Computed values

Experiment gives NbIr (P4/mmm) a volume of 15.68 Å³/atom (diffraction). When NbIr [P4/mmm, No. 123] is calculated with r2SCAN, the cell volume per atom is 16 Å^3/atom.
When CdAlNO [Pmc21] is calculated with r2SCAN, the cell volume per atom is 13 Å^3/atom.
We ran PET-OMat-S (machine-learned potential) on PdCu2Sn4 [R-3m, No. 166] and found that its cell volume per atom is 21 Å^3/atom.
When Hf2FeCd [P4/mmm, No. 123] is calculated with PBEsol, the cell volume per atom is 18 Å^3/atom.
We ran SCAN on Cs2AgBiBr6 (caesium silver bismuth bromide) [Fm-3m, No. 225] (+1.2% (001) biaxial strain) and found that its cell volume per atom is 37 Å^3/atom.
When IrPt2PdSi4 [Pm] is calculated with PBEsol, the cell volume per atom is 15 Å^3/atom.
We ran HSE06 on Cd3BeS2Te2 [Pm] and found that its cell volume per atom is 27 Å^3/atom.
We ran PBEsol on MgRuIn [Amm2, No. 38] (-2.4% (001) biaxial strain) and found that its cell volume per atom is 16 Å^3/atom.
When NbSi [P6_3/mmc, No. 194] is calculated with r2SCAN, the cell volume per atom is 16 Å^3/atom.
When BeFe2Si [P4/mmm] is calculated with HSE06 (remark: doubtful: it relaxed to a cell whose proportions differ from the given one's by over 8%), the cell volume per atom is 11 Å^3/atom.
When Cd6S3Se2Te [R3m, No. 160] is calculated with r2SCAN, the cell volume per atom is 28 Å^3/atom.
When Al8Pb [I4/mmm, No. 139] is calculated with LDA, the cell volume per atom is 17 Å^3/atom.
As measured, ZnGeAs2 (I-42d) has a volume of 22.40 Å³/atom (diffraction). We ran N12 on chalcopyrite zinc germanium diarsenide and found that its cell volume per atom is 22 Å^3/atom.
When Li2SiTeO6 [R3, No. 146] is calculated with HSE06, the cell volume per atom is 10 Å^3/atom.
We ran CHGNet 0.3.0 (machine-learned potential) on Co9ZnGa2 [P4/mmm, No. 123] and found that its cell volume per atom is 11 Å^3/atom.
We ran PBEsol on Cd6S2SeTe3 [P3m1, No. 156] (-1.6% (10-10) biaxial strain) and found that its cell volume per atom is 29 Å^3/atom.
When TeAsBr [C2/m, No. 12] is calculated with r²SCAN+D3(BJ), the cell volume per atom is 29 Å^3/atom.
We ran r²SCAN+D3(BJ) on ZrSn2S6 [R-3] and found that its cell volume per atom is 23 Å^3/atom.
When TaTiPtSe6 [Cm, No. 8] (at a pressure of 0.5 GPa) is calculated with r²SCAN+rVV10, the cell volume per atom is 22 Å^3/atom.
We ran PBEsol on CdHfO3 (cadmium hafnate) [R-3, No. 148] and found that its cell volume per atom is 13 Å^3/atom.
In the lab, AgInSe2 (I-42d) shows a volume of 27.27 Å³/atom (diffraction). When tetragonal AISe is calculated with rSCAN, the cell volume per atom is 28 Å^3/atom.
When Ti2BiSb3 [Fmm2] is calculated with r2SCAN, the cell volume per atom is 22 Å^3/atom.
We ran r2SCAN on Ti4O5 [I4/m] (+2% biaxial strain in the (100) plane) and found that its cell volume per atom is 10 Å^3/atom.
We ran HSE06 on Sc4ZrAu [P4/mmm, No. 123] and found that its cell volume per atom is 23 Å^3/atom.